Computed values

When Ni2Pt3Fe5 in P4/mmm ((100) biaxial strain, ε = -3%) is calculated with GGA-PBEsol, the average volume per atom is 12 Å^3/atom.
When CsCl-type thallium bromide is calculated with DFT-LDA, the formation enthalpy is -1.0 eV atom⁻¹. When it is measured, the formation enthalpy is -41.4 kcal/mol (single crystal, 298 K).
When TiWS2Se2 in P3m1 is calculated with GGA-PBEsol, the average DOS within approximately ±0.4 eV of the Fermi level is 0.302 states/eV per atom.
We ran rev-vdW-DF2 on CuMg2GeO4 in Cm and found that its calculated density is 4.964 g/cc, its average nearest-neighbour interatomic distance is 2.022 Å, its length of lattice vector a is 4.268 Å, its b is 4.185 Å, its c-axis length is 9.540 Å and its conventional unit-cell parameter β is 102.4 deg.
When Ti2NbHfO8 in Cmm2 (uniaxial strain ∥ [100]: +1%) is calculated with GGA-PBEsol, the magnetic moment is 0.1 μB/atom.
When SiO2 in P6322 (+1.5% biaxial strain in the (11-20) plane) is calculated with r2SCAN meta-GGA (remark: doubtful), the harmonic mean of the directional hole effective masses is 1.730 m0.
When Nb2Al2Pb3BaO12 in I4mm is calculated with r2SCAN meta-GGA, the average volume per atom is 12 Å^3/atom.
We ran r2SCAN+SOC on hexagonal close-packed zinc and found that its Fermi velocity averaged over the Fermi surface is 15.09 10⁵ m/s.
We ran DFT-LDA on NiPt2RuSi2 in R-3m and found that its calculated density is 11.73 g/cc, its average nearest-neighbour interatomic distance is 2.376 Å, its length of lattice vector a is 3.287 Å, its c-axis length is 27.50 Å and its Ru-site bond length averaged over the 6 nearest neighbours is 2.723 Å.
When AlYBN3 in P3m1 is calculated with GGA-PBEsol, the formation enthalpy is -0.8 eV atom⁻¹.
When ordered Hf0.25Ti0.75Si0.5Ge0.5 in Pm (P = 1.5 GPa) is calculated with DFT-LDA, the average volume per atom is 15 Å^3/atom.
We ran GGA-PBE on Ga8NiHf2 in P4/mmm and found that its average volume per atom is 17 Å^3/atom.
When Ta in Fm-3m is calculated with PW91, the average DOS within approximately ±0.2 eV of the Fermi level is 1.201 states/eV per atom and the Fermi velocity averaged over the Fermi surface is 5.749 10⁵ m/s.
We ran r2SCAN meta-GGA on Ge5Si in Imm2 (remark: without LO-TO splitting) and found that its highest optical phonon frequency at Γ is 395 cm-1.
When Al2RuFeO6 in C2/m is calculated with r2SCAN meta-GGA, the formation enthalpy is -1.3 eV atom⁻¹.
When rhombohedral bismuth ferrite (uniaxial strain ∥ [11-20]: -1%) is calculated with GGA-PBE (remark: not the ground state), the average volume per atom is 12 Å^3/atom. In the lab, unstrained BiFeO3 (R3c) shows a volume of 12.40 Å³/atom (10 K, diffraction).
We ran DFT-LDA on Ti5Se4 in I4/m and found that its computed band gap is 0.0 eV.
When MnTiSr2O6 in P4/mmm (uniaxial strain ∥ [110]: +2.4%) is calculated with GGA-PBE (remark: not the ground state), the computed band gap is 0.0 eV.
We ran rVV10 on 3R-molybdenum ditelluride and found that its calculated density is 7.291 g/cc, its average nearest-neighbour interatomic distance is 2.765 Å, its length of lattice vector a is 3.605 Å, its c-axis length is 21.32 Å and its Te-site bond length averaged over the 3 nearest neighbours is 2.766 Å. When MoTe2 (hexagonal, P63/mmc) is measured, the density is 7.7 g/cm³ (298 K).
We ran rSCAN on aluminum niobate in Cmmm and found that its harmonic mean of the directional hole effective masses is 1.679 m0.
We ran GGA-PBEsol on ordered Al2Te0.5Se0.5P in Fmm2 (P = 3 GPa) and found that its length of lattice vector a is 6.157 Å, its b is 9.331 Å, its c-axis length is 10.75 Å, its calculated density is 4.047 g/cc, its average nearest-neighbour interatomic distance is 2.456 Å and its shortest center-to-vertex distance in the Al coordination polyhedron is 2.354 Å.
When ordered In0.75Ga0.25N in Pm ((001) biaxial strain, ε = +2%) is calculated with GGA-PBEsol, the strain energy is 8.297 meV atom⁻¹ and the mean biaxial stress (tension positive) is 4.709 GPa.
When Nb2TaC3 in Immm is calculated with PET-MAD-S 1.6 (machine-learned potential), the lowest ω_opt(Γ) (< 0 if imaginary) is 57.11 cm-1.
We ran r2SCAN meta-GGA on Zr2LaNaO6 in P4/mmm (P = 16 GPa) (remark: doubtful) and found that its harmonic mean of the directional hole effective masses is 1.389 m0.
We ran GGA-PBEsol on Ga2Ag2Ce in I4/mmm (in the unit cell of CeIr2Ga2) (remark: doubtful) and found that its average DOS within approximately ±0.2 eV of the Fermi level is 1.228 states/eV per atom and its near-EF spin polarization is 37.04 %.
We ran HSE06@PBE on scotlandite (lead sulfite) (uniaxial strain ∥ [001]: +2%) (remark: doubtful: the step to a band edge, which was taken from another method's bands, may not hold here) and found that its computed band gap is 4.4 eV.
When Fe3Ag in Pm-3m is calculated with DFT-LDA, the bulk modulus B is 152 GPa.
When ordered HgS0.5Se0.5 in R-3m is calculated with revPBE, the computed band gap is 0.0 eV.
We ran DFT-LDA on ZrHfAl4C5 in R3m (P = 1.5 GPa) and found that its length of lattice vector a is 3.295 Å, its c-axis length is 40.40 Å, its calculated density is 5.742 g/cc, its average nearest-neighbour interatomic distance is 2.063 Å, its shortest center-to-vertex distance in the Al coordination polyhedron is 1.924 Å and its maximum first-shell bond length around aluminum is 2.154 Å.
We ran SevenNet-0 (machine-learned potential) on GeSi2N4 in Pm and found that its formation enthalpy is -0.8 eV atom⁻¹.
We ran HSE06 hybrid DFT on cubic gallium nitride and found that its computed Eg^dir is 2.837 eV. Experiment gives it a band gap of 3.23 eV (cubic, 300 K).
When millerite (nickel(II) sulfide) in R3m is calculated with GGA-PBEsol (remark: doubtful: it includes the strain energy of another functional's geometry), the energy difference ΔE with respect to the P-3m1 phase is -87.74 meV atom⁻¹.